Within DFT-PBE, WMoCoB2 [Cmmm] is found to have a near-Fermi-level density of states (DOS, window half-width ≈ 0.2 eV) of 0.636 states/eV per atom.
In<sub>4</sub>Se<sub>3</sub>S [P3m1, no. 156] was studied in PBE+D3(BJ), where its elastic constant C<sub>13</sub> equals 12.99 GPa, its elastic constant C<sub>33</sub> equals 35.10 GPa and its elastic constant C<sub>44</sub> equals 10.49 GPa.
SnGeTe<sub>2</sub> [P4/mmm, no. 123] ((001) in-plane biaxial strain of +1%) was studied in PET-OMat-S (machine-learned potential), where its E<sub>strain</sub> equals 2.162 meV atom⁻¹ and its mean biaxial stress (tension positive) equals 1.121 GPa.
SrTl [Pm-3m, no. 221] (+2.4% biaxial (001) strain at constant perpendicular cell length) was studied in DFT-PBE (remark: without LO-TO splitting), where its highest optical phonon frequency at Γ equals 79 cm^-1.
WMoS<sub>4</sub> [P-6m2, no. 187] ((0001) in-plane biaxial strain of +2.25%) was studied in GW (G₀W₀@LDA), where its calculated band gap equals 1.02 eV. Measurements on unstrained WMoS4 (alloy, P63/mmc) find a band gap of 1.4 eV (photoluminescence at ambient conditions).
TiMoN2O2 [C2/m] (+1% biaxial strain in the (010) plane) was studied in DFT-PBEsol, where its unit cell dimension a equals 12.82 Å, its cell parameter along the b axis equals 3.699 Å, its c-axis length equals 6.659 Å, its ρ<sub>calc</sub> equals 4.487 g cm⁻³, its average nearest-neighbor distance equals 1.846 Å and its minimum first-shell distance around O equals 1.811 Å.
tetragonal GeO<sub>2</sub> was studied in GW (G₀W₀@PBE), where its calculated band gap equals 3.06 eV. Measurements on GeO2 (P42/mnm) find a band gap of 4.68 eV (rutile, 10 K, optical absorption).
Within DFT-PBEsol, BaTaO<sub>3</sub> [Pm-3m, no. 221] is found to have a K<sub>0</sub> of 194 GPa.
HfO2 [P42/nmc] (+2% uniaxial strain along [001], other dimensions held) was studied in HSE06@PBE, where its calculated minimum direct band gap equals 6.529 eV. As measured, unstrained HfO2 (monoclinic, P21/c) has a smallest direct gap of 5.61 eV (powder, 300 K, diffuse reflectance).
fluorite-type LaH<sub>2</sub> [Fm-3m, no. 225] was studied in DFT-r2SCAN, where its volume equals 15.2 Å³/atom. As measured, it has a volume of 15.00 Å³/atom (diffraction).
CoZnOTe [R3m] (+1% biaxial strain in the (0001) plane) was studied in SevenNet-l3i5 (machine-learned potential), where its E<sub>strain</sub> equals 1.218 meV atom⁻¹ and its mean biaxial stress (tension positive) equals 1.157 GPa.
Within vdW-DF-cx, AgCo<sub>2</sub> [P-3m1, no. 164] is found to have a minimum optical phonon frequency ω<sub>min</sub> at the Γ point (imaginary modes negative) of 79.05 cm^-1.